First-principles data

Within LDA, MgMn5SSe5 (space group Cm) (lattice parameters set to Ca5MgSSe5 values) is found to have a largest single-site spin moment (m_max) of 4.305 μB.

MgCuF4 (space group P21/c) was studied in MVS, where its largest single-site spin moment (m_max) equals 0.807 μB.

orthorhombic CuGeO3 was studied in r2SCAN+rVV10 (remark: not the ground state), where its largest single-site spin moment (m_max) equals 0.688 μB.

Within r2SCAN, AsBaO6Ru (space group P312) (remark: not the ground state) is found to have a largest single-site spin moment (m_max) of 1.734 μB.

Within HSE06, GaNiO3 (space group P63/mmc) ((11-20) in-plane biaxial strain of +1%, no out-of-plane cell relaxation) is found to have a largest single-site spin moment (m_max) of 1.113 μB, an elastic strain energy of -35.21 meV atom⁻¹ and an average in-plane stress (tensile positive) of 1.284 GPa.

Within LDA, VTe2 (space group P-6m2) is found to have a largest single-site spin moment (m_max) of 1.069 μB.

When unstrained Lu2V2O7 (Fd-3m) is measured, the ordered moment is 0.95 μB (powder, for V, 5 K, SQUID saturation moment per V). Within HSE06, pyrochlore Lu2V2O7 (space group Fd-3m) (-2.4% uniaxial strain along [110]) is found to have a largest single-site spin moment (m_max) of 0.874 μB, an elastic strain energy of 5.427 meV atom⁻¹ and an axial stress under uniaxial loading (tensile positive) of -6.717 GPa.

Within HSE06, DyLuO4 (space group Cm) is found to have a largest single-site spin moment (m_max) of 4.925 μB.

Within HSE06, CeNaSe2 (space group R-3m) is found to have a largest single-site spin moment (m_max) of 0.987 μB.

Within PBEsol+SOC, CdMnTe2 (space group Pmm2) (remark: not the ground state) is found to have a largest single-site spin moment (m_max) of 4.325 μB and a max. abs. orbital moment on a single atom of 0.027 μB.

CoMn2Sn (space group F-43m) (under biaxial strain of -2% in the (111) plane) was studied in PBEsol+SOC (remark: doubtful: the run may have ended in a false, metastable or unconverged electronic or spin state), where its largest single-site spin moment (m_max) equals 3.147 μB.

HfVI6 (space group C2/m) was studied in HSEsol, where its largest single-site spin moment (m_max) equals 2.698 μB.